Calculated properties

1. α-magnesium hydride: LAK lattice constant a 4.502 Å, lattice constant c 2.980 Å; vs lab value: a = 4.517, c = 3.02 Å (tetragonal)
2. forsterite (magnesium orthosilicate) [#62]: optB88-vdW lattice constant a 10.239 Å, lattice constant b 6.007 Å, lattice constant c 4.785 Å; vs lab value: a = 10.18, b = 5.976, c = 4.746 Å (77 K, diffraction, on the paper's own axes)
3. triclinic K2Mn(SO4)2·2H2O [#2]: B3LYP lattice constant a 6.647 Å, lattice constant b 7.567 Å, lattice constant c 10.855 Å, cell angle α 72.48 degrees, cell angle β 73.67 degrees, cell angle γ 68.68 degrees
4. monoclinic europium oxysulfate [#15]: r²SCAN+D4 lattice constant a 13.808 Å, lattice constant b 4.169 Å, lattice constant c 8.083 Å, cell angle β 107.40 degrees
5. beta-LiAl [Fd-3m]: HSEsol lattice constant a 6.309 Å; vs lab value: a = 6.36 Å (B32 (NaTl type))
6. Li2SiO3 [Cmc21]: PBE lattice constant a 9.454 Å, lattice constant b 5.437 Å, lattice constant c 4.729 Å; vs lab value: a = 9.394, b = 5.404, c = 4.649 Å (298 K, diffraction, on the paper's own axes)
7. β-potassium hexafluoroaluminate: PBEsol lattice constant a 13.295 Å, lattice constant c 8.584 Å
8. epsilon-iron monosilicide: LAK lattice constant a 4.507 Å; vs lab value: a = 4.489 Å (cubic)
9. cubic lutetium oxide [#206]: vdW-DF-cx lattice constant a 10.326 Å; vs lab value: a = 10.38 Å (cubic bixbyite, 300 K, powder XRD)
10. rocksalt sodium fluoride: rev-vdW-DF2 lattice constant a 4.650 Å; vs lab value: a = 4.62 Å (298 K, x-ray diffraction)
11. rhombohedral KIO3 [R3m]: HSE06 lattice constant a 6.283 Å, lattice constant c 8.097 Å
12. Sb2O5 [C2/c]: r²SCAN+rVV10 lattice constant a 12.657 Å, lattice constant b 4.787 Å, lattice constant c 5.431 Å, cell angle β 103.87 degrees; vs lab value: a = 12.65, b = 4.78, c = 5.42 Å (powder, X-ray diffraction, on the paper's own axes)
13. Ta3N5 [Cmcm]: r²SCAN+rVV10 lattice constant a 3.867 Å, lattice constant b 10.242 Å, lattice constant c 10.273 Å; vs lab value: a = 3.886, b = 10.212, c = 10.262 Å (diffraction, on the paper's own axes)
14. hexagonal RbSc(SeO3)2 [#186]: revPBE lattice constant a 5.714 Å, lattice constant c 13.544 Å; vs lab value: a = 5.593, c = 12.233 Å (298 K, diffraction)
15. B2 NiAl [Pm-3m]: HSEsol lattice constant a 2.844 Å; vs lab value: a = 2.887 Å (B2 (CsCl type), stoichiometric)
16. V2CAs MAX phase: revTPSS lattice constant a 3.082 Å, lattice constant c 11.302 Å; vs lab value: a = 3.11, c = 11.3 Å (MAX phase)